First-principles data

At the HSE06 level, Ga<sub>5</sub>P<sub>2</sub>AsSb<sub>2</sub> (space group I-4m2) (-3% biaxial strain in the (001) plane) shows a calculated lowest direct band-gap energy E<sub>dir</sub> of 1.092 eV.
At the HSE06 level, In<sub>2</sub>Te (space group Cmcm) (at 2 GPa) shows a calculated band gap E<sub>g</sub> of 0.00 eV.
At the HISS level, Ba<sub>4</sub>Pt (space group Pm-3m) (+0.75% biaxial strain in the (001) plane) shows an average DOS within approximately ±0.2 eV of the Fermi level of 0.744 states/eV per atom, a strain energy per atom of 0.535 meV per atom and a mean in-plane stress σ<sub>∥</sub> (positive = tensile) of 0.243 GPa.
At the HSE06 level, SrCaAg<sub>2</sub>O<sub>4</sub> (space group P-1) shows a length of lattice vector a of 3.508 Å, a cell parameter along the b axis of 5.814 Å, a c of 5.948 Å, a crystal density of 5.829 g/cm3 and an avg. NN distance r<sub>NN</sub> of 2.147 Å.
According to HSE06, BaBiS<sub>3</sub> (space group Pm-3m) has a calculated band gap E<sub>g</sub> of 0.00 eV.
According to SG4, K<sub>2</sub>BaSiSe<sub>4</sub> (space group I-42m) has an electron band mass of 0.28 m₀.
According to HSE06+BSE, GaAl<sub>2</sub>N<sub>3</sub> (space group Imm2) has a reflectivity at 589 nm of 15.90 % and a RI at 589 nm of 2.326. When GaAl2N3 (alloy, P63mc) is measured, the refractive index is 2.176 (film, in the basal plane, prism coupling at 632.8 nm).
According to LDA, O1-nickel dioxide (space group P-3m1) (+3.38% shear strain between [11-20] and [1-100]) (remark: doubtful) has an electron band mass of 0.64 m₀.
According to r2SCAN, barium antimonate (space group C2/c) has an electron band mass of 0.42 m₀.
At the r2SCAN level, CaAuGa6 (space group P4/mmm) shows an average volume per atom of 19.5 A^3/atom.
At the MACE-MPA-0 (machine-learned potential) level, Ba<sub>2</sub>HgMoO<sub>6</sub> (space group Fm-3m) shows an average volume per atom of 15.7 A^3/atom.
At the PET-OMAD-S (machine-learned potential) level, MgPd3Cu2 (space group P-3m1) shows a modulus of rigidity (Hill average) of 45.71 GPa, a polycrystalline Young's modulus (Hill) of 124.0 GPa, a C11 of 245.4 GPa, a C12 of 108.8 GPa, a C13 of 81.13 GPa and a C33 of 264.8 GPa.
At the r2SCAN+D3(BJ) level, C16H2Br2F10N4 (space group P-1) (at 2 GPa) shows a m<sub>h</sub>* (harmonic average over directions) of 2.156 m₀.
At the HSE06+D3 level, C<sub>8</sub>H<sub>16</sub>N<sub>2</sub>O<sub>8</sub>S<sub>2</sub> (space group P-1) (-1% uniaxial strain along [001]) shows a calculated lowest direct band-gap energy E<sub>dir</sub> of 4.817 eV.
At the HSE06 level, Rb<sub>2</sub>ZrBr<sub>6</sub> (space group Fm-3m) shows a formation energy from the elements of -1.85 eV per atom.
According to SevenNet-0 (machine-learned potential), sodium hexafluoroiridate(IV) (space group P-31m) (at 10 GPa) (remark: doubtful: it relaxed to a cell whose proportions differ from the given one's by over 8%) has an average volume per atom of 11.7 A^3/atom.
At the r2SCAN level, PbNiC<sub>2</sub>O<sub>6</sub> (space group R-3m) (at 7.5 GPa) shows a m<sub>h</sub>* (harmonic average over directions) of 3.016 m₀ and a max. atomic spin moment m<sub>s</sub> of 1.713 μB.
At the HSE06 level, AuCuO (space group P2<sub>1</sub>/m) (+1% biaxial strain in the (100) plane, other dimensions held) shows a calculated band gap E<sub>g</sub> of 1.45 eV.
According to LDA, Fe<sub>2</sub>AuPdNi<sub>4</sub> (space group P4/mmm) has a C13 of 194.4 GPa, a C33 of 307.9 GPa, a C44 of 136.8 GPa, a max. atomic spin moment m<sub>s</sub> of 2.932 μB, a magnetocrystalline anisotropy energy E<sub>MCA</sub> (positive favors an easy axis) of -0.035 meV per atom and a uniaxial magnetocrystalline anisotropy constant K<sub>u</sub> (positive for easy axis) of -0.477 MJ/m³.
According to MS-B86bl, gamma-iron disilicide has an average volume per atom of 12.8 A^3/atom. Experimentally, FeSi2 (P4/mmm) has a volume of 12.88 Å³/atom (diffraction).
At the SevenNet-l3i5 (machine-learned potential) level, B2 MnPd (-1% biaxial strain in the (111) plane) (remark: not the ground state) shows an average volume per atom of 15.1 A^3/atom. When unstrained MnPd (Pm-3m) is measured, the volume is 15.63 Å³/atom (diffraction).
At the Stillinger-Weber (force field) level, Zn<sub>5</sub>HgSe<sub>6</sub> (space group P1) (remark: doubtful: it relaxed to a cell whose proportions differ from the given one's by over 8%) shows an average volume per atom of 22.3 A^3/atom.
According to HSE06, K<sub>2</sub>SrCd<sub>2</sub>Te<sub>4</sub> (space group C2/m) (-0.8% biaxial strain in the (010) plane) has a calculated band gap E<sub>g</sub> of 2.05 eV.
At the HSE06+D3 level, neon (space group Fm-3m) (remark: doubtful: two programs disagree under rVV10) shows a length of lattice vector a of 4.207 Å, a crystal density of 1.801 g/cm3 and an avg. NN distance r<sub>NN</sub> of 2.975 Å. Experimentally, it has a = 4.43 Å (fcc, 4.2 K). Experimentally, Ne (solid, Fm-3m) has a density of 1490 kg/m³ (solid cryogen).
According to r2SCAN+rVV10, TiZrTaSe<sub>6</sub> (space group P3m1) (+1.5% biaxial strain in the (0001) plane) has an out-of-plane strain ε<sub>⊥</sub> for the (0001) orientation of -0.748 %.
At the r2SCAN level, SrCuNiP<sub>2</sub> (space group F222) (I-4m2 order) shows a length of lattice vector a of 5.719 Å, a cell parameter along the b axis of 5.721 Å, a c of 9.688 Å, a crystal density of 5.696 g/cm3 and an avg. NN distance r<sub>NN</sub> of 2.503 Å.
According to PBEsol, Hf<sub>2</sub>MoWO<sub>10</sub> (space group Pm) (+0.5% biaxial strain in the (001) plane) (remark: doubtful) has a m<sub>h</sub>* (harmonic average over directions) of 2.552 m₀.
At the PBEsol level, thallium(I) orthovanadate (space group Imm2) shows an elastic-constant Debye temperature T<sub>D</sub> of 146.2 K.
At the BEEF-vdW level, In3Ga3PSb5 (space group Pmm2) (remark: doubtful) shows a reflectivity at 589 nm of 75.55 %, a RI at 589 nm of 2.655, an Im(ñ) at 589 nm of 5.484 and a RI at 193 nm of 0.599.
At the PBEsol level, MgVSe<sub>2</sub> (space group C2/m) shows a crystal density of 5.159 g/cm3, an avg. NN distance r<sub>NN</sub> of 2.631 Å, a length of lattice vector a of 6.342 Å, a cell parameter along the b axis of 3.788 Å, a c of 6.626 Å and a β angle of the conventional unit cell of 109.5 °.
According to r2SCAN, InSeO3H (space group P-1, #2) has a length of lattice vector a of 3.791 Å, a cell parameter along the b axis of 6.603 Å, a c of 6.646 Å, a crystal density of 5.005 g/cm3 and an avg. NN distance r<sub>NN</sub> of 1.752 Å.
At the rVV10 level, CO2 (space group Pa-3) (at 3 GPa) shows a calculated lowest direct band-gap energy E<sub>dir</sub> of 6.687 eV.